Q: What does PET-OMat-S (machine-learned potential) give for Nb$_2$TaSiGe$_5$ (C2, no. 5) (+2.4% (001) biaxial strain)?
A: The ΔE vs. the undeformed cell is 14.26 meV/atom and the mean biaxial stress (tension positive) is 5.672 GPa.

Task: estimate the TM result for Y$_3$PdCd$_2$ (P$\bar{3}$m1, no. 164).
Answer: density of electronic states g(E) within roughly 0.2 eV on either side of the Fermi level 0.631 states/eV per atom

Task: estimate the r2SCAN+D3(BJ) result for PdHF$_6$ (C2/m, no. 12) (+1.5% (001) biaxial strain, out-of-plane dimension fixed) (remark: doubtful: the average over energy may be far from the value at the Fermi level itself, and can even change the other way).
Answer: density of electronic states g(E) within roughly 0.2 eV on either side of the Fermi level 0.677 states/eV per atom

Q: What does GGA-PBEsol give for dichromium phosphide (Fm$\bar{3}$m, no. 225)?
A: The magnetic moment is 1.1 μB/atom.

Q: What does LDA give for L12 VCo$_3$?
A: The mean atomic volume is 10 Å³ per atom.
In the lab, VCo3 (P6/mmm) shows a volume of 11.21 Å³/atom (diffraction).

Q: What does PBEsol+DMFT give for VHg (P2$_1$/m, no. 11)?
A: The largest persistent d-electron local moment in the paramagnet is 0.552 μB, the largest instantaneous d-shell magnetic moment is 2.014 μB and the ratio of the quasiparticle effective mass to the band mass is 1.550.

Q: What does HSE give for Sc3GaAl3P7 (R3m)?
A: The mean atomic volume is 23 Å³ per atom.

Q: What does r²SCAN give for Pb2Cu2ZnO2S2 (I4/mmm)?
A: The effective mass of electrons is 0.46 m_e.

Q: What does PET-OMat-S (machine-learned potential) give for InAu$_2$Bi (P$\bar{1}$, no. 2)?
A: The ΔE vs. Pmmn order is 7.223 meV/atom.

Task: estimate the HSE result for NaBrF (I4/mmm) (on the lattice of NaClF).
Answer: mean NN distance 2.262 Å and average Br-site bond length (first coordination sphere) 2.295 Å

Task: estimate the GGA-PBEsol result for ScGa$_6$As$_7$ (R3m, no. 160).
Answer: hole conductivity effective mass (directional harmonic mean) 0.183 m_e

Task: estimate the HSE result for HfAu$_5$ (Cmmm, no. 65) (in the HfRh$_5$ lattice).
Answer: density of electronic states g(E) within roughly 0.2 eV on either side of the Fermi level 0.348 states/eV per atom